ZrRu2Ge [#225] was studied in LDA, where its volume equals 14.8 Å^3/atom.
TiAu5 [Cmmm] (at 5 GPa) was studied in BLYP, where its electronic density of states near the Fermi level (within about 0.2 eV) equals 0.726 states/eV per atom, its spin polarization near EF equals 28.00 % and its maximum spin magnetic moment on a single atom equals 0.555 Bohr magnetons.
ordered Sc0.625Ga0.375N [#166] was studied in PET-MAD-S 1.6 (machine-learned potential), where its bulk modulus K equals 221 GPa.
Within PET-OMat-S (machine-learned potential), Hf2ZrAgN [#123] is found to have a single-crystal elastic constant C44 of 65.65 GPa, a Poisson's ratio (Voigt–Reuss–Hill average) of 0.289, a vL (polycrystal) of 4.878 km/s, a shear sound speed (polycrystalline) of 2.658 km/s and a Debye temperature from elastic wave velocities of 340.2 K.
CsRbLi2Te2 [P4mm] was studied in r2SCAN, where its volume equals 34.3 Å^3/atom.
rocksalt titanium carbide [#225] (under uniaxial strain of +1.5% in the [110] direction, other dimensions fixed) was studied in PET-OMat-S (machine-learned potential) (remark: without LO-TO splitting), where its top zone-centre optical mode equals 463 cm⁻¹.
Within PET-OMAD-S+D3(BJ) (machine-learned potential), alpha-lead dioxide [#60] is found to have a frequency of the lowest Γ-point optical mode (negative values denote imaginary frequencies) of 69.14 cm⁻¹.
Ag2MgSnS3Se [#8] was studied in PET-OMAD-S+D3(BJ) (machine-learned potential), where its frequency of the lowest Γ-point optical mode (negative values denote imaginary frequencies) equals 32.13 cm⁻¹.
CsBaCO3F [#187] was studied in HSE06+BSE, where its lowest direct exciton binding energy equals 1.917 eV and its n at 589 nm including e–h interaction equals 1.665.
silver aluminum selenide [#84] was studied in GW (G0W0 from r2SCAN), where its calculated lowest direct bandgap equals 4.374 eV. When AgAlSe2 (chalcopyrite, I-42d) is measured, the band gap is 2.55 eV.
Within r2SCAN, ordered Sr0.5Ca0.5Si2 [#164] is found to have a bulk resistivity at room temperature of 24.2 micro-ohm cm.
Within rev-vdW-DF2, hexagonal boron nitride (+1.2% uniaxial deformation along [1-100]) is found to have a volume of 9.0 Å^3/atom. In the lab, unstrained BN (P63/mmc) shows a volume of 9.04 Å³/atom (diffraction).